{"compound": "Ti4FeNi", "system": "(110) film, about 8 Å thick, with Cu for the outermost Fe", "method": "HSE06", "computed band-gap energy [eV]": 0.00}
{"compound": "BaPdZn2(110) surface", "space_group": "Cmcm, No. 63", "system": "11.8 Å thick film", "method": "HSE06", "computed band-gap energy [eV]": 0.00}
{"compound": "MnGe(10-10) surface", "space_group": "P6/mmm, No. 191", "system": "7.2 Å thick film", "measured": "bulk MnGe (P213): band gap = 0 eV (a metal, no gap)", "method": "HISS", "computed band-gap energy [eV]": 0.00}
{"compound": "Ca2CdAsSb(100) surface", "space_group": "Cmc2_1, No. 36", "system": "4.4 Å thick film", "method": "r²SCAN", "computed band-gap energy [eV]": 0.60}
{"compound": "AlIn2Ga3As2Sb4", "space_group": "C222, No. 21", "method": "r²SCAN", "computed band-gap energy [eV]": 0.00}
{"compound": "Ag2CdSiS2Se2", "space_group": "Fmm2, No. 42", "method": "LDA", "computed band-gap energy [eV]": 0.32}
{"compound": "La3Mn2N5", "space_group": "Immm", "method": "HSE06", "remark": "not the ground state", "computed band-gap energy [eV]": 0.00}
{"compound": "Hf3Ru2Ni(110) surface", "space_group": "P4/mmm, No. 123", "system": "9.0 Å thick film", "method": "HSE06", "computed band-gap energy [eV]": 0.00}
{"compound": "Mg8Ag6Sn", "space_group": "R-3", "method": "HSE06", "computed band-gap energy [eV]": 0.00}
{"compound": "BiSb3Se4Te2", "space_group": "Cm, No. 8", "system": "nanosheet, N = 2 layers", "method": "HSE06@PBE", "computed band-gap energy [eV]": 1.07}
{"compound": "SnGe4C", "space_group": "I-4m2, No. 119", "method": "HSE06", "computed band-gap energy [eV]": 0.00}
{"compound": "KScO2", "space_group": "P6_3/mmc, No. 194", "method": "HSE06", "computed band-gap energy [eV]": 5.49}
{"compound": "GdF3", "space_group": "Pnma, No. 62", "measured": "GdF3 (Pnma): band gap = 11.0 eV (film)", "method": "HSE06", "computed band-gap energy [eV]": 9.77}
{"compound": "Mg2Au4AgAl(11-20) surface", "space_group": "R-3m, No. 166", "system": "4.5 Å thick film", "method": "HSEsol", "computed band-gap energy [eV]": 0.00}
{"compound": "cubic BaSi2(001) surface", "system": "15.0 Å thick film", "measured": "bulk BaSi2 (orthorhombic, BaSi2 type, Pnma): band gap = 1.3 eV (300 K, indirect; one of two listed values)", "method": "sX-LDA", "computed band-gap energy [eV]": 0.00}
{"compound": "wurtzite LiBr", "space_group": "P6_3mc, No. 186", "measured": "LiBr (NaCl structure, Fm-3m): band gap = 7.6 eV", "method": "GLLB-SC", "computed band-gap energy [eV]": 8.51}